DFT results

compound, symmetry, case, theory, remark, result, experiment
Sc3BSn, Pm-3m, "uniaxial ε_[111] = +2%, ε⊥ = 0", PET-OMat-S (machine-learned potential), -, lowest optical phonon at the zone centre (negative if imaginary) 117.0 cm⁻¹, -
Fe2Ge, P63/mmc, -, GGA-PBEsol, -, volume 11.8 Å³/atom, -
YAlSi2O7, C2, -, MS2, -, calculated band gap 5.15 eV, -
CuPt-ordered GaAlAs2, -, +1.2% strain applied along the [0001] axis, GGA-PBEsol, without LO-TO splitting, highest zone-center phonon 352 cm-1, -
Ga4N3Sb, P3m1, -, PET-OMat-S (machine-learned potential), -, formation energy -0.27 eV/atom, -
purple plague (AuAl2), Fm-3m, -, r²SCAN, -, lattice constant a 6.010 Å; density 7.677 g/cm³; mean distance to the nearest neighbour 2.602 Å; shortest distance from Al to its first shell of neighbours 2.602 Å; longest distance from Al to its first shell of neighbours 2.602 Å, "a = 6.01 Å (fluorite type), density = 7.5 g/cm³ (C1)"
cubic perovskite calcium titanate, -, at 2.5 gigapascals, GGA-PBE, -, volume 11.6 Å³/atom, CaTiO3 (Pnma) at ambient pressure: volume = 11.18 Å³/atom (diffraction)
Zr-Sc compound Zr3Sc, Pm-3m, -, r²SCAN, -, volume 23.5 Å³/atom, -